Computed values

## orthorhombic thulium orthochromite
r2SCAN+U+rVV10, without spin-orbit coupling, over all directions results
average electron effective mass: 1.38 mₑ

## silver dichromate (Ag₂Cr₂O₇) [P1̄]
r²SCAN results
cell volume per atom: 13 Å³/atom
experiment: volume 13.74 Å³/atom (diffraction)

## TiWB [C2/m], rich: B
r²SCAN results
surface energy of the most stable facet and termination in the B-rich limit: 2.84 J/m2

## Rb₃Ca₂F₇ [P4₂/mnm]
r²SCAN results
E_f: -3.6 eV per atom

## CsZnInSe₃ (132) surface [Cmcm]
r2SCAN+rVV10 results
γ_surf: 0.4 J/m2

## MgZnS2 [P-4m2]
HSE06 results
calculated smallest direct band-gap energy E_g,dir: 3.85 eV

## KSn(SO₄)F [P1̄]
r2SCAN+rVV10 results
ρ: 3.58 g/cc
formation energy with respect to competing phases: 71 meV atom⁻¹
cohesive energy per atom: 4.39 eV per atom

## Zn2GaPN4 [I-4], neutral N vacancy, N-rich
r²SCAN results
formation energy: 3.7 eV

## Sc₂GeSe [R3̄m]
r²SCAN results
cell volume per atom: 21 Å³/atom

## Ca₆PbO₈ [Fm3̄m]
DD-r2SCANH with spin-orbit coupling results
DD-r2SCANH minimum direct gap minus fundamental gap: 0.10 eV

## Zr₃S [P4₂/n]
r²SCAN results
ρ: 6.58 g/cc
formation energy with respect to competing phases: 36 meV atom⁻¹
cohesive energy per atom: 5.91 eV per atom
density of states at the Fermi level: 0.63 per eV per atom

## Sc3Se2S [Immm], (103) surface
r²SCAN results
E_vac − E_F: 3.0 eV

## V8C7 [P4332], dilute Sc solute
r²SCAN results
solution energy of Sc relative to its pure element: -0.94 eV
dissolution energy of scandium at saturation: 0.45 eV
lattice volume change per dissolved scandium atom: 5.8 Å^3

## InGaO₂ [R3̄m]
the RPA on formation and cohesion (on r2SCAN's orbitals) results
remark: from fcc In
RPA-calculated E_form: -1.65 eV per atom

## La₂SnS₅ [Pbam]
r2SCAN+rVV10 results
bulk modulus K: 82 GPa

## CeMn₂Ge₄O₁₂ [P4/nbm], Li interstitial
r2SCAN+U results
partial atomic volume of a single added Li atom: 3.5 Å^3
change in total magnetic moment of the cell on adding one Li atom: 0.12 Bohr magnetons

## BaZr₄S₈ [R3̄m]
r²SCAN results
bulk modulus K: 41 GPa

## Nb4B3C2 [Cmcm]
r²SCAN results
magnetization M: 0.0 Bohr magnetons per atom

## Er₅Ge₃C [P6₃/mcm]
r²SCAN results
remark: 4f moments left out
magnetization M: 0.0 Bohr magnetons per atom

## Ca2FeMoO6 [P21/c]
r2SCAN+U results
energy to create one oxygen vacancy on a crystal facet: 3.16 eV

## Li3Ni5O10 [P1]
r2SCAN+U results
bulk modulus K: 110 GPa

## potassium bismuth tungstate (KBiW₂O₈) [C2/c]
r²SCAN results
E_f: -2.2 eV per atom

## zinc thioaluminate (ZnAl₂S₄) [I4̄]
r²SCAN results
ρ: 2.82 g/cc
formation energy with respect to competing phases: -23 meV atom⁻¹
cohesive energy per atom: 4.12 eV per atom
experiment: ZnAl2S4 (P63mc): density 2.6 g/cm³

## β-rubidium oxalate
HSE06 results
calculated smallest direct band-gap energy E_g,dir: 4.69 eV

## YZr2N3 [P-3m1]
r²SCAN results
intrinsic resistivity at 300 K: 19 μΩ·cm

## NdLuO3 [Pnma], face: (1 2 1)
a search for surface states (r2SCAN) results
remark: 4f levels left out
calculated combined extension of occupied and unoccupied surface states into the gap: 1.02 eV
calculated extension of filled surface states into the gap from the valence band edge: 0.18 eV
calculated intrusion of empty surface bands into the bulk gap: 0.84 eV

## ZrSnO₃ (010) surface [Pbam]
r²SCAN results
semilocal EA: 2.19 eV
ionisation energy I at the semilocal level: 4.83 eV

## CrFe₁₅P₆₄ [C2]
r²SCAN results
ρ: 4.20 g/cc
formation energy with respect to competing phases: 35 meV atom⁻¹
cohesive energy per atom: 3.94 eV per atom

## BeAl₂SiN₄ (100) surface [Pmn2₁]
r²SCAN results
γ_surf: 2.5 J/m2

## Sc₂In₄O₉ [P3̄c1]
r2SCAN+U results
shear modulus: 73 GPa
Young's modulus of elasticity: 192 GPa

## Ba₂₄Cr₇O₄₄(SO₄) [Cm]
r²SCAN results
magnetization M: 0.0 Bohr magnetons per atom

## Na₅BaI₇ [Cmcm]
r2SCAN+rVV10 results
calculated band gap: 3.8 eV